DFT results

## orthorhombic Ca2Rh2As (space group Fdd2, No. 43)
r2SCAN meta-GGA results
shear modulus: 33 GPa
Young's modulus: 86 GPa

## Ca2CdP2 (space group Cmc21)
optB86b-vdW results
volume: 23.2 Å³/atom
experiment: volume 23.95 Å³/atom (296 K, diffraction)

## monoclinic NbTeSe (space group P21/m, No. 11)
r2SCAN+D4 results
barrier to sliding: 2.62 meV/Å²
barrier to sliding, at the harder gap if there are two: 2.62 meV/Å²

## orthorhombic bismuth vanadium tetraoxide
r2SCAN meta-GGA results
electronic permittivity by r2SCAN: 5.64

## monoclinic Na4MgSi2Se6 (space group C2, No. 5)
r2SCAN meta-GGA results
density: 3.50 g/cm³
energy above competing phases: -15 meV/atom
cohesive energy: 3.48 eV/atom
experiment: density 3.506 g/cm³ (monoclinic, from X-ray cell)

## cubic MgMo2O4 (space group Fd-3m, No. 227), (111) surface
r2SCAN+U results
remark: with the H2O split
adsorption energy of H2O on a metal or metalloid ion: -2.42 eV
adsorption energy of H2O on a metal or metalloid ion less that of NH3: -0.78 eV

## cubic Ni4Ga3Si (space group Im-3m, No. 229)
r2SCAN meta-GGA results
energy of formation: -0.35 eV/atom

## Cu5Si (space group P-62m)
DFT (PBEsol) results
shear modulus: 50 GPa
Young's modulus: 138 GPa

## orthorhombic Ca3Pd2P3 (space group Cmcm, No. 63)
r2SCAN meta-GGA results
shear modulus: 42 GPa
Young's modulus: 106 GPa

## orthorhombic YCu5Al7 (space group Imm2, No. 44)
r2SCAN meta-GGA results
shear modulus: 83 GPa
Young's modulus: 202 GPa

## MgSn(BO3)2 (space group R-3)
HSE06 hybrid DFT results
theoretical least direct gap: 6.00 eV
theoretical band gap with spin-orbit coupling: 5.92 eV

## monoclinic Hf5NbC5 (space group C2/m, No. 12), neutral C monovacancy, C-rich conditions
r2SCAN meta-GGA results
defect formation energy: 1.27 eV

## monoclinic Mg31NbC48 (space group Cm, No. 8)
r2SCANh results
volume: 10.8 Å³/atom

## scheelite-type sodium technetate(VII), (101) surface, atoms: as cut, against: water
r2SCAN+rVV10 results
semilocal ionisation energy: 6.12 eV
semilocal electron affinity: 3.05 eV

## holmium orthoferrite (HoFeO3), (121) surface
r2SCAN+U results
remark: with the H2O split
adsorption energy of H2O on a metal or metalloid ion: -1.80 eV
adsorption energy of H2O on a metal or metalloid ion less that of NH3: -0.52 eV

## AgGaTe2 (space group I-42d)
the study of doping limits (r2SCAN+rVV10, against HSE06's band edges) results
p-type doping limit above the valence-band top: -0.29 eV
n-type doping limit below the conduction-band bottom: 0.531 eV

## hexagonal HgCd3 (space group P63/mmc, No. 194)
r2SCAN+rVV10 results
energy of formation: 0.00 eV/atom
experiment: HgCd3 (phase not stated): formation enthalpy -6.52 kJ/mol

## orthorhombic TaFeB (space group Pnma, No. 62), elements: metals
r2SCAN meta-GGA results
energy of the cheapest swap of two unlike atoms: 3.10 eV

## cubic Ca4Cd3Pb (space group Im-3m, No. 229)
r2SCAN+rVV10 results
density: 5.30 g/cm³
energy above competing phases: 10 meV/atom
cohesive energy: 2.48 eV/atom
states at Fermi level: 0.30 per eV per atom

## Ti3SnO8 (space group P2)
r2SCANh results
theoretical least direct gap: 3.92 eV
theoretical band gap with spin-orbit coupling: 3.77 eV
density: 5.12 g/cm³
energy above competing phases: 24 meV/atom

## La3BiO6 (space group R-3)
HSE06 hybrid DFT results
theoretical least direct gap: 3.97 eV
theoretical band gap with spin-orbit coupling: 3.49 eV

## orthorhombic Ti3Mo3B4 (space group Amm2, No. 38)
r2SCAN meta-GGA results
density: 6.98 g/cm³
energy above competing phases: 17 meV/atom
cohesive energy: 6.26 eV/atom
states at Fermi level: 0.34 per eV per atom

## Ti4N (space group C2/m), (001) surface
the study of a molecule's splitting in DFT (r2SCAN, on a path from the gas that only a learned potential relaxed) results
remark: on (001)
barrier to splitting gaseous H2 in r2SCAN: 0 eV

## TbOs2 (space group P63/mmc), (10-12) surface
BEEF-vdW, on RPBE's structures results
adsorption energy of O by BEEF-vdW: -1.72 eV
adsorption energy of N by BEEF-vdW: -1.74 eV
adsorption energy of N less that of O by BEEF-vdW: -0.01 eV

## Hf2CoCuSn2 (space group I-42d), (110) surface, no spin
r2SCAN meta-GGA results
surface energy: 2.00 J/m2

## cubic Ni2ZnSb (space group Fm-3m, No. 225), (110) surface, NM calculation
r2SCAN meta-GGA results
work function: 4.55 eV

## triclinic Ba8LaCr7F40 (space group P1, No. 1)
r2SCAN+U results
energy of formation: -3.69 eV/atom

## tetragonal HgCdTe2 (space group P-4m2, No. 115)
r2SCAN+rVV10 results
net moment: 0.00 μB/atom

## stannite-type Cu2CdGeTe4
HSE06 hybrid DFT results
theoretical least direct gap: 0.74 eV
theoretical band gap with spin-orbit coupling: 0.46 eV

## tetragonal CdIn2SnAs4 (space group I-42m, No. 121), (103) surface
r2SCAN+rVV10 results
surface energy: 0.74 J/m2

## orthorhombic SrMg5Pt2 (space group Immm, No. 71)
r2SCAN+rVV10 results
density: 5.56 g/cm³
energy above competing phases: 17 meV/atom
cohesive energy: 3.49 eV/atom
states at Fermi level: 0.54 per eV per atom

## tetragonal Cd3ZnTe4 (space group I-42m, No. 121), interstitial Pd atom
r2SCAN, against HSE06's band edges results
defect's donor level, below the conduction-band bottom: 1.27 eV
defect's deepest level, from the nearer band edge: 0.38 eV